Q: What does DFT (PBEsol) give for Tl2BiSbTe4 (space group C2/m, #12) (remark: doubtful: the gap is so narrow that the bands may be crossed or inverted)?
A: The calculated lowest direct band-gap energy E_dir is 0.065 eV.

Task: estimate the HSE06@PBE result for K4ZnP2 (space group R-3m, #166) (+1% biaxial strain parallel to (0001), zero out-of-plane strain).
Answer: calculated lowest direct band-gap energy E_dir 1.709 eV

Task: estimate the HSE06@PBE result for InAlS3 (space group P6_3/mmc, #194) (under uniaxial strain of +1% in the [11-20] direction).
Answer: calculated lowest direct band-gap energy E_dir 2.191 eV

Task: estimate the HSE06@PBE result for cubic perovskite lanthanum aluminate (external pressure of 2 GPa).
Answer: calculated lowest direct band-gap energy E_dir 5.356 eV
Experimentally, LaAlO3 (perovskite, R-3c) at ambient pressure has a band gap of 5.6 eV.

Q: What does DFT (PBEsol) give for SrAl2HfO6 (space group R32, #155)?
A: The calculated lowest direct band-gap energy E_dir is 3.695 eV.

Q: What does hybrid DFT (HSE06) give for LaIn2N3 (space group P-3m1)?
A: The calculated lowest direct band-gap energy E_dir is 1.831 eV.

Q: What does hybrid DFT (HSE06) give for K2CuBiCl6 (space group Fm-3m, #225)?
A: The calculated lowest direct band-gap energy E_dir is 3.075 eV.

Q: What does rVV10 give for MgSnPbBr6 (space group P312, #149) (external pressure of 8 GPa)?
A: The calculated lowest direct band-gap energy E_dir is 1.614 eV.

Q: What does GW (G0W0@PBE) give for Sc3AlO6 (space group R3, #146)?
A: The calculated lowest direct band-gap energy E_dir is 6.777 eV.

Task: estimate the HSE06@PBE result for SnHf3O8 (space group P3m1, #156).
Answer: calculated lowest direct band-gap energy E_dir 5.546 eV

Q: What does r2SCAN+D3(BJ)+SOC give for double perovskite Cs2AgInBr6 (space group Fm-3m)?
A: The calculated lowest direct band-gap energy E_dir is 0.705 eV.
When Cs2AgInBr6 (Fm-3m) is measured, the optical gap is 2.36 eV (powder, diffuse reflectance).

Q: What does DFT (PBE) give for bismuth selenochloride (space group Pnma, #62)?
A: The calculated lowest direct band-gap energy E_dir is 1.643 eV.